Calculated properties

Task: estimate the PBEsol result for CuHgInTe2S (P1).
Answer: vt (polycrystal) 1.698 km s⁻¹ and elastic Debye temperature θD 187.1 K

Task: estimate the r²SCAN-L result for TiAu4 (I4/m) (+0.75% uniaxial strain along [100]).
Answer: mean atomic volume 17.4 Å^3/atom

Task: estimate the PET-OMat-S (machine-learned potential) result for Sr2Mn2OSe2F2 (I4/mmm) (at 12 GPa) (remark: without LO-TO splitting).
Answer: maximum zone-center phonon frequency (no LO-TO splitting) 522 1/cm

Task: estimate the rSCAN result for GaAlBN3 (Imm2) (remark: doubtful: it includes the strain energy of another functional's geometry).
Answer: formation enthalpy -0.87 eV per atom

Q: What does r²SCAN give for Hg2Zn2Se3Te (Cm) (+1.2% biaxial strain in the (001) plane)?
A: The ΔE vs. the undeformed cell is 1.678 meV/atom and the average in-plane stress (σxx + σyy)/2 (tensile > 0) is 0.814 GPa.

Q: What does HSE06 give for MgScCu (I4mm)?
A: The C13 is 45.75 GPa, the C33 is 86.29 GPa, the C44 is 50.02 GPa, the VRH Poisson's ratio is 0.237, the polycrystalline longitudinal sound velocity is 5.371 km s⁻¹ and the vt (polycrystal) is 3.155 km s⁻¹.

Task: estimate the N12 result for KNa4CuO2Se (P4/mmm).
Answer: C13 16.85 GPa, C33 111.1 GPa, C44 9.34 GPa, VRH Poisson's ratio 0.288, polycrystalline longitudinal sound velocity 4.698 km s⁻¹ and vt (polycrystal) 2.563 km s⁻¹

Task: estimate the r²SCAN+D3(BJ)-ATM result for Zn2HfO4 (C2/m).
Answer: static dielectric constant ε0 15.2

Task: estimate the PBEsol on HSE06 bands + spin-orbit coupling result for HfSnO4 (Cmmm).
Answer: directionally averaged electron mobility at 300 K 187.0 cm² V⁻¹ s⁻¹

Task: estimate the PBEsol result for B2 ZrRu.
Answer: calculated band-gap energy 0.00 eV

Q: What does r²SCAN+rVV10 give for HgSbO2F (P2_1/m) (remark: without LO-TO splitting)?
A: The maximum zone-center phonon frequency (no LO-TO splitting) is 661 1/cm.

Task: estimate the r²SCAN+rVV10 result for LuScO3 (P21/m).
Answer: mean atomic volume 11.8 Å^3/atom

Task: estimate the HISS result for TiRu3 (P6_3/mmc) (constrained to the MoRu3 lattice).
Answer: calculated band-gap energy 0.00 eV

Task: estimate the HSE06 result for Sc2SbS (R-3m).
Answer: minimum optical phonon frequency ω_min at the Γ point (imaginary modes negative) 171.1 1/cm

Task: estimate the r²SCAN result for HfW2TiO8 (Cmmm).
Answer: near-Fermi-level density of states (DOS, window half-width ≈ 0.4 eV) 0.379 states/eV per atom, Hill shear modulus 114.7 GPa, E_VRH 301.3 GPa, VRH Poisson's ratio 0.313, polycrystalline longitudinal sound velocity 6.921 km s⁻¹ and vt (polycrystal) 3.611 km s⁻¹

Task: estimate the DSH result for AgAlSe2 (P-4m2).
Answer: calculated band-gap energy 2.35 eV
Measurements on AgAlSe2 (I-42d) find a band gap of 2.55 eV.